Zr₃GeO₈ (No. 121)
functional: PBE
hole mass (harmonic mean over directions): 2.012 m_e

ZnHgTe2 (R3m)
functional: LDA
volume: 30.5 Å³ per atom

Sc₃YIn₂Ga₃As₉ (No. 157)
functional: MACE-MPA-0 (machine-learned potential)
elastic constant C44: 24.79 GPa

Sc₂AlIn₃N₆ (No. 1), P = 2.5 GPa
functional: SevenNet-0 (machine-learned potential)
volume: 14.3 Å³ per atom

CoAg (No. 187)
functional: PBE
net moment: 0.84 μB per atom

Ge₃SiO₈ (No. 12), uniaxial strain ∥ [100]: -2.4%
functional: GLLB-SC
calculated smallest direct gap: 4.527 eV

ZnCdV2O7 (C2), C2 order with 100% unlike pairs
functional: PET-OMAD-S (machine-learned potential)
volume: 12.9 Å³ per atom

LiCoAlF₆ (No. 163)
functional: PBE+U
energy of formation: -3.23 eV per atom

InGaAl₂Sb₄ (No. 8)
functional: PBE
mean distance from the Sb site to its 4 nearest neighbours: 2.741 Å

ZnCoGaO4 (Imma)
functional: r2SCAN
largest spin moment on one atom: 0.000 μB

simple cubic BaBiO₃
functional: vdW-DF2
calculated band gap: 0.00 eV

LuGa₂AlS₆ (No. 146)
functional: MS2
mean electron mass: 0.24 electron masses

HfI₄ (No. 13)
functional: PBE+D3(BJ)
lowest optical phonon at the zone centre (negative if imaginary): 25.90 cm⁻¹

CdZn6O7 (Imm2)
functional: LDA
mean electron mass: 0.12 electron masses

CuAu-ordered InGaP₂ (No. 115)
functional: MACE-MPA-0 (machine-learned potential)
remark: without LO-TO splitting
top optical phonon: 326 cm⁻¹
lab value: InGaP2 (alloy, F-43m): highest zone-centre phonon = 372 cm⁻¹ (infrared transmission)

NiCl₂, atomically thin sheet, biaxial strain ε_∥ = +2.4%
functional: PBEsol
electron affinity: 5.47 eV

beta-BiF₃
functional: r2SCAN
calculated band gap: 5.07 eV

SrCaHf₂O₆ (No. 123), same cell size and shape as SrCaTi₂O₆
functional: LDA
calculated band gap: 3.75 eV

Rb₂CdHfSe₄ (No. 187), (0001) plane strained biaxially by +0.75%
functional: PBE
energy relative to the unstrained cell: 0.724 meV/atom
mean in-plane stress, positive in tension: 0.446 GPa

MnNiB2P2 (Pm)
functional: r2SCAN
net moment: 0.40 μB per atom

CV₂ (No. 164), (0001) plane strained biaxially by +0.75%
functional: PBEsol
density of states within about 0.2 eV of the Fermi level: 0.555 states/eV per atom
mean Fermi velocity: 2.169 10⁵ m/s
energy relative to the unstrained cell: 2.073 meV/atom
mean in-plane stress, positive in tension: 4.032 GPa

MgZnO₂ (No. 166)
functional: PET-OMAD-S (machine-learned potential)
energy relative to the Pmm2 structure: 3.87 meV/atom

HfGeSi2O8 (P3m1)
functional: MACE-MPA-0 (machine-learned potential)
volume: 21.0 Å³ per atom

In₂NP (No. 160)
functional: PBE
density: 5.428 g/cm³
mean distance to the nearest neighbour: 2.296 Å
lattice constant a: 3.878 Å
lattice constant c: 19.35 Å
mean distance from the In site to its first shell of neighbours: 2.344 Å